RbAuS (Cmcm): theory against experiment

Volume
- calculated, PBEsol+D3(BJ): 26.6 Å³/atom
- calculated, DFT (PBE): 32.6 Å³/atom
- calculated, PET-OMAD-S (machine-learned potential): 29.41 Å³/atom
- calculated, rev-vdW-DF2: 29.64 Å³/atom
- calculated, vdW-DF-cx: 29.1 Å³/atom
- calculated, vdW-DF3-opt2: 29.22 Å³/atom
- calculated, HSEsol: 29.54 Å³/atom
- calculated, DFT (PBEsol): 29.37 Å³/atom
- calculated, DFT (r2SCAN): 30.27 Å³/atom
- calculated, DFT (LDA): 27.11 Å³/atom
- calculated, hybrid DFT (HSE06): 31.76 Å³/atom
- calculated, r2SCAN+rVV10: 28.81 Å³/atom
- calculated, r2SCAN+D3(BJ): 28.97 Å³/atom
- calculated, optB88-vdW: 29.98 Å³/atom
- measured: 29.63 Å³/atom (diffraction)